Calculated properties

Task: estimate the r2SCAN result for In4SiTi5 (P4/mmm, No. 123).
Answer: theoretical density 6.686 g cm⁻³, mean nearest-neighbour (NN) spacing 2.861 angstrom, lattice parameter a 2.934 angstrom, lattice constant c 20.96 angstrom and average distance from the Si site to its 12 nearest neighbors 2.772 angstrom

Task: estimate the PBEsol result for CdGd3O (R-3m, No. 166) (-2% uniaxial strain along [0001]) (remark: doubtful: the average over energy may be far from the value at the Fermi level itself, and can even change the other way).
Answer: average DOS within approximately ±0.4 eV of the Fermi level 1.101 states/eV per atom

Task: estimate the GLLB-SC result for β-CCuNS (P6_3mc, No. 186) (-1.6% uniaxial strain along [1-100]) (remark: doubtful).
Answer: average electron effective mass 0.84 m_0

Q: What does r2SCAN give for BaO2Pb (P4/mmm, No. 123)?
A: The theoretical density is 8.035 g cm⁻³, the mean nearest-neighbour (NN) spacing is 2.671 angstrom, the lattice parameter a is 3.816 angstrom, the lattice constant c is 5.342 angstrom and the average distance from the Pb site to its 6 nearest neighbors is 2.689 angstrom.

Q: What does r2SCAN+rVV10 give for Hf3Ni4Zn2 (C2/m, No. 12)?
A: The average DOS within approximately ±0.2 eV of the Fermi level is 0.638 states/eV per atom.

Task: estimate the r2SCAN result for Ge2HfNi2Si2Zr3 (Cm, No. 8) (-1.5% biaxial strain in the (010) plane).
Answer: cell volume per atom 16.0 Å3/atom

Q: What does PET-OMAD-S (machine-learned potential) give for Ag2Au4Ca (I4/mmm, No. 139)?
A: The Voigt–Reuss–Hill shear modulus is 28.70 GPa, the VRH Young's modulus is 79.00 GPa, the c11 is 147.3 GPa, the c12 is 91.76 GPa, the c13 is 73.84 GPa and the c33 is 187.4 GPa.

Task: estimate the LDA result for BFeY (P4/nmm, No. 129) (+2% biaxial strain in the (001) plane).
Answer: cell volume per atom 15.4 Å3/atom

Q: What does PET-OMat-S (machine-learned potential) give for In5N2P2Sb (I-4m2, No. 119)?
A: The minimum optical phonon frequency ω_min at the Γ point (imaginary modes negative) is 35.85 cm-1.

Q: What does PET-MAD-S 1.6 (machine-learned potential) give for Al4As10Ga2InSc3 (C2, No. 5)?
A: The minimum optical phonon frequency ω_min at the Γ point (imaginary modes negative) is 30.94 cm-1.

Task: estimate the BEEF-vdW result for SnBr2 (P-3m1) (on the lattice of GeBr2).
Answer: Voigt–Reuss–Hill shear modulus 7.41 GPa, VRH Young's modulus 20.00 GPa, c11 39.19 GPa, c12 17.54 GPa and c13 15.44 GPa

Task: estimate the rev-vdW-DF2 result for PtTe (R-3m).
Answer: cell volume per atom 23.2 Å3/atom
When it is measured, the volume is 22.65 Å³/atom (diffraction).

Q: What does PBEsol give for Cl4Cs2InK (Cm, No. 8)?
A: The formation enthalpy is -1.69 eV atom⁻¹.

Task: estimate the v2-sregTM result for Ni3Rh4 (Cm, No. 8).
Answer: total magnetic moment per atom 0.47 μB per atom

Q: What does HSE06 give for C2H4N2NiSe4 (P2_1/c, No. 14)?
A: The theoretical smallest direct gap is 2.689 eV and the hole conductivity effective mass (directional harmonic mean) is 1.853 m_0.

Task: estimate the HSE06 result for AlLa4O12Y3 (P-1, No. 2) (+2.4% biaxial strain in the (100) plane).
Answer: theoretical smallest direct gap 5.884 eV

Q: What does vdW-DF2 give for CdCoO2 (P4/mmm)?
A: The total magnetic moment per atom is 0.74 μB per atom.

Q: What does GFN1-xTB (tight binding) give for Cu7Cd (Fm-3m) (+1.5% uniaxial strain along [001], other dimensions held)?
A: The strain energy Es is 0.604 meV per atom and the uniaxial stress σ (positive in tension) is 0.908 GPa.

Task: estimate the AM05 result for BP (P42/mnm).
Answer: theoretical smallest direct gap 1.257 eV
In the lab, BP (F-43m) shows a smallest direct gap of 4.25 eV (film, photo- and electroreflectance).

Q: What does HSE06+D3(BJ) give for AlFSe (C2/m, No. 12) (remark: doubtful: it includes the strain energy of another functional's geometry)?
A: The formation enthalpy is -2.01 eV atom⁻¹.

Task: estimate the MS-B86bl result for MoNb7 (P4/mmm, No. 123) (+0.75% biaxial strain in the (110) plane).
Answer: average DOS within approximately ±0.2 eV of the Fermi level 1.306 states/eV per atom

Q: What does HSE06+BSE give for C2H8FN4O4P (Cc, No. 9) (-1.5% uniaxial strain along [001])?
A: The binding energy of the lowest Q = 0 exciton is 3.016 eV, the spectral position of the lowest-energy bright exciton is 4.808 eV and the BSE refractive index at 589 nm is 1.697.

Task: estimate the PBEsol result for Ti4FeAl2O (P-3m1).
Answer: average DOS within approximately ±0.2 eV of the Fermi level 0.672 states/eV per atom, highest spin magnetic moment among all atomic sites 0.196 μ_B and spin polarisation of the electronic states near the Fermi level -2.43 %

Task: estimate the LDA result for Ga2Se4Te (I4/m, No. 87) (-1% uniaxial strain along [001]).
Answer: average electron effective mass 0.23 m_0

Q: What does GAM give for Mn4SSe3 (P-43m, No. 215) (remark: not the ground state)?
A: The cell volume per atom is 26.7 Å3/atom.

Q: What does HSE06 give for MgN2V (R-3m, No. 166) (spins alternating (0001) planes)?
A: The highest spin magnetic moment among all atomic sites is 0.890 μ_B.

Task: estimate the LDA result for rock-salt cadmium sulfide.
Answer: theoretical electronic band gap 0.00 eV
When CdS (phase not stated) is measured, the band gap is 2.5 eV (macroscopic crystal).

Q: What does r2SCAN give for C2MoN4RuTa4 (Cm, No. 8) (+1% biaxial strain in the (001) plane)?
A: The cell volume per atom is 11.7 Å3/atom.

Task: estimate the GLLB-SC result for MgPbS2 (P3m1, No. 156) (at 4 GPa).
Answer: hole conductivity effective mass (directional harmonic mean) 0.641 m_0

Task: estimate the HSE06+D3(BJ) result for C5H5N3O (P-1, No. 2) (at 2 GPa).
Answer: cell volume per atom 8.5 Å3/atom
Experiment gives C5H5N3O (P-1) at ambient pressure a volume of 9.55 Å³/atom (10 K, diffraction).

Q: What does r2SCAN give for Ag4Pd2Ti (C2/m, No. 12)?
A: The shortest bond length from Pd to its first coordination sphere is 2.651 angstrom and the longest Pd–X distance (X = first-shell neighbor) is 3.137 angstrom.

Q: What does r2SCAN+D3(BJ) give for Se4TiZr (P2/m, No. 10) (-2% biaxial strain in the (001) plane)?
A: The longest Zr–X distance (X = first-shell neighbor) is 2.671 angstrom and the out-of-plane strain normal to (001) is 0.632 %.